First-principles data

MgMnPt6 (P4/mmm) was studied in DFT (PBEsol), where its electron phonon coupling lambda (carriers by spin, minority) equals 0.34 and its transport electron phonon coupling (carriers by spin, minority) equals 0.34. Within DFT (PBEsol), AlCo3 (Fm-3m) is found to have an electron phonon coupling lambda (carriers by spin, minority) of 0.43 and a transport electron phonon coupling (carriers by spin, minority) of 0.49. Within r2SCAN meta-GGA, CdCuSm (P-62m) is found to have an electron phonon coupling lambda of 0.50, a three lowest branches share of lambda of 24 %, a superconducting temperature without 4f moments of 0.76 K, a superconducting temperature anisotropic without 4f moments of 0.81 K, a superconducting temperature by McMillan's formula without 4f moments of 0.86 K and a superconducting temperature by Allen and Dynes formula without 4f moments of 0.88 K. HfCuGe2 (P4/nmm) was studied in PBEsol with spin–orbit coupling, where its electron phonon coupling lambda equals 0.42, its three lowest branches share of lambda equals 16 %, its superconducting temperature equals 0.42 K, its superconducting temperature anisotropic equals 0.49 K, its superconducting temperature by McMillan's formula equals 0.48 K and its superconducting temperature by Allen and Dynes formula equals 0.48 K. When it is measured, the superconducting temperature is 0.6 K. Rh7Mg4As6 (Im-3m) was studied in r2SCAN meta-GGA, where its electron phonon coupling lambda equals 0.33, its three lowest branches share of lambda equals 8 %, its superconducting temperature equals 0.00 K, its superconducting temperature anisotropic equals 0.00 K, its Sommerfeld coefficient with phonon enhancement equals 18 mJ/(K² mol of formula units) and its states of both spins at Fermi level equals 0.33 per eV per atom. Within r2SCAN meta-GGA, RuNb15 (Pm-3m) is found to have an electron phonon coupling lambda of 1.03, a three lowest branches share of lambda of 17 %, a superconducting temperature of 11 K, a superconducting temperature anisotropic of 10 K, a superconducting temperature by McMillan's formula of 11 K and a superconducting temperature by Allen and Dynes formula of 11 K. Sn2CuZr (P4/nmm) was studied in PBEsol with spin–orbit coupling, where its electron phonon coupling lambda equals 0.46, its three lowest branches share of lambda equals 31 %, its superconducting temperature equals 0.53 K, its superconducting temperature anisotropic equals 0.61 K, its superconducting temperature by McMillan's formula equals 0.65 K and its superconducting temperature by Allen and Dynes formula equals 0.66 K. Within DFT (PBEsol), Zr2Fe3Si (P63/mmc) is found to have an electron phonon coupling lambda (carriers by spin, minority) of 0.29 and a transport electron phonon coupling (carriers by spin, minority) of 0.29. Zr6ON (R-3) was studied in r2SCAN meta-GGA, where its electron phonon coupling lambda equals 0.35, its three lowest branches share of lambda equals 18 %, its superconducting temperature equals 0.11 K, its superconducting temperature anisotropic equals 0.12 K, its superconducting temperature by McMillan's formula equals 0.12 K and its superconducting temperature by Allen and Dynes formula equals 0.12 K. NiAs-type PtSb was studied in r2SCAN meta-GGA, where its electron phonon coupling lambda equals 0.66, its three lowest branches share of lambda equals 54 %, its superconducting temperature equals 1.9 K, its superconducting temperature anisotropic equals 2.4 K, its superconducting temperature by McMillan's formula equals 2.1 K and its superconducting temperature by Allen and Dynes formula equals 2.2 K. Measurements on it find a superconducting temperature of 2.1 K (B8_1). Sc3AgGa5 (P-62m) was studied in r2SCAN meta-GGA, where its electron phonon coupling lambda equals 0.83, its three lowest branches share of lambda equals 31 %, its superconducting temperature equals 6.3 K, its superconducting temperature anisotropic equals 7.9 K, its superconducting temperature by McMillan's formula equals 6.7 K and its superconducting temperature by Allen and Dynes formula equals 7.0 K. Within r2SCAN meta-GGA, RuNb3 (Pm-3n) is found to have an electron phonon coupling lambda of 0.53, a three lowest branches share of lambda of 15 %, a superconducting temperature of 2.0 K, a superconducting temperature anisotropic of 2.1 K, a superconducting temperature by McMillan's formula of 2.2 K and a superconducting temperature by Allen and Dynes formula of 2.2 K. PtBa (P63/mmc) was studied in PBEsol with spin–orbit coupling, where its electron phonon coupling lambda equals 0.13, its three lowest branches share of lambda equals 40 %, its superconducting temperature equals 0.00 K, its superconducting temperature anisotropic equals 0.00 K, its Sommerfeld coefficient with phonon enhancement equals 1.2 mJ/(K² mol of formula units) and its states of both spins at Fermi level equals 0.23 per eV per atom. Within PBEsol with spin–orbit coupling, SrPtSi (P213) is found to have an electron phonon coupling lambda of 0.17, a three lowest branches share of lambda of 18 %, a superconducting temperature of 0.00 K, a superconducting temperature anisotropic of 0.00 K, a Sommerfeld coefficient with phonon enhancement of 1.5 mJ/(K² mol of formula units) and a states of both spins at Fermi level of 0.19 per eV per atom. Within PBEsol with spin–orbit coupling, IrCoCaSi2 (I-4m2) is found to have an electron phonon coupling lambda of 0.20, a three lowest branches share of lambda of 33 %, a superconducting temperature of 0.00 K, a superconducting temperature anisotropic of 0.00 K, a Sommerfeld coefficient with phonon enhancement of 4.7 mJ/(K² mol of formula units) and a states of both spins at Fermi level of 0.33 per eV per atom. Within r2SCAN meta-GGA, Ga4NiY (Cmcm) is found to have an electron phonon coupling lambda of 0.45, a three lowest branches share of lambda of 19 %, a superconducting temperature of 0.57 K, a superconducting temperature anisotropic of 0.66 K, a superconducting temperature by McMillan's formula of 0.66 K and a superconducting temperature by Allen and Dynes formula of 0.67 K.